Compound & Symmetry & System & measured & Method & Theoretical energy band gap [eV] \\
\hline
monoclinic Hf$_5$Sn$_2$Se$_{12}$ & #12 & - & - & HSE06 & 1.17 \\
tetragonal barium ditelluride & #140 & - & - & DD-r²SCANH with spin-orbit coupling & 1.32 \\
tetragonal BaUSb$_2$N & #129 & - & - & r2SCAN & 0.00 \\
orthorhombic Rb$_2$LiCl$_3$ & #63 & - & - & r²SCAN+rVV10 & 5.84 \\
rhombohedral SrTa$_2$O$_3$(BO$_3$)$_2$ & #155 & - & - & DD-r²SCANH with spin-orbit coupling & 6.67 \\
trigonal Pb$_2$ThGe$_2$O$_8$ & #143 & - & - & HSE06 & 3.80 \\
AgLa2O4 & I4/mmm & - & - & HSE06 & 0.00 \\
cubic TiMnOsSi & #216 & - & - & PBE & 0.00 \\
orthorhombic LuAcS$_3$ & #63 & - & - & HSE06 & 1.71 \\
alpha-calcium hydride & - & - & - & GW (G0W0@HSE06) & 5.39 \\
matlockite-type barium chloride fluoride & - & - & - & r2SCAN & 5.96 \\
tetragonal Cu$_2$BeTiS$_4$ & #111 & - & - & DD-r²SCANH with spin-orbit coupling & 1.70 \\
hexagonal Zr$_6$CoTl$_2$ & #189 & - & - & r2SCAN & 0.00 \\
trigonal rubidium hexafluoroplatinate(IV) & #164 & - & - & HSE06 & 4.93 \\
monoclinic phospham & #5 & - & - & r2SCAN & 4.58 \\
CaIn2P2 & P63/mmc & - & - & PBE & 0.43 \\
monoclinic Cd(NH$_3$)I$_2$ & #8 & - & - & HSE06 & 3.10 \\
monoclinic Mn$_2$V$_3$O$_8$ & #12 & - & - & r²SCAN+U & 0.96 \\
monoclinic Pb$_2$Ti$_4$O$_9$F$_2$ & #12 & - & band gap 3.0 eV (powder, UV-visible diffuse reflectance) & HSE06 & 3.74 \\
K2PbCl6 & Fm-3m & start: r²SCAN & - & GW (G0W0@r²SCAN) & 3.36 \\
alpha-palladium chloride & - & - & - & G0W0 with spin-orbit coupling & 2.54 \\
KNaTi2O5 & Cm & - & - & HSE06 & 5.11 \\
hexagonal CaIn$_2$Bi$_2$ & #194 & - & - & r²SCAN+rVV10 & 0.00 \\
orthorhombic TcMn$_6$Ir$_6$ & #63 & - & - & r2SCAN & 0.00 \\